Computed values

RuAl$_2$ (I4/mmm, No. 139)
functional: PBE
remark: without LO-TO splitting
maximum zone-center phonon frequency (no LO-TO splitting): 439 cm^-1

MnCo$_2$ (P-3m1, No. 164), uniaxially strained by +1% along [1-100]
functional: PBE
electronic density of states near the Fermi level (within about 0.2 eV): 1.580 states/eV per atom
Fermi velocity averaged over the Fermi surface: 2.797 10⁵ m/s

Ta$_2$Mo$_2$O$_{11}$ (R-3m, No. 166)
functional: PBE+D3(BJ)
cell parameter a: 5.672 Å
cell parameter along the c axis: 25.36 Å
crystallographic density D$_x$: 5.145 g/cm³
nearest-neighbor distance averaged over all atoms: 1.812 Å
min. O–1NN distance: 1.709 Å
longest O bond length in the first coordination shell: 1.917 Å
expt.: a = 5.625, c = 25.151 Å (296 K, powder X-ray diffraction)

ZrTiSi2 (Pmn21), -3% uniaxial strain along [100]
functional: LDA
electronic density of states near the Fermi level (within about 0.2 eV): 0.326 states/eV per atom

ScBN$_2$ (P3m1, No. 156), P = 4 GPa
functional: PBE
atomic volume: 10 Å³ per atom

CsTlAs$_2$F$_{12}$ (P-1, No. 2), -3.6% biaxial strain parallel to (001)
functional: PBE
longest Tl bond length in the first coordination shell: 3.201 Å
lattice strain perpendicular to the (001) planes: 3.537 %

CaCuSnO$_4$ (I4mm, No. 107)
functional: PBEsol
E$_{form}$: -1.6 eV/atom

Ho$_2$Ni$_{14}$Sn$_3$ (R-3m, No. 166)
functional: PBE
E$_{form}$: -0.2 eV/atom

delta-TiH2 (Fm-3m)
functional: rev-vdW-DF2
remark: doubtful: the cell is unstable against strain in DFT
C$_{11}$: 131.5 GPa
C$_{12}$: 157.9 GPa
C$_{44}$: -9.56 GPa

Ca$_3$FeO$_4$F (I4/mcm, No. 140)
functional: PBE+U
largest atomic spin magnetic moment: 4.140 Bohr magnetons

TiHf$_2$VSi$_4$ (Pmmm, No. 47)
functional: PBE
E$_{form}$: -0.4 eV/atom

Hf$_3$ScN$_4$ (Pm-3m, No. 221)
functional: r2SCAN
electronic density of states near the Fermi level (within about 0.2 eV): 0.249 states/eV per atom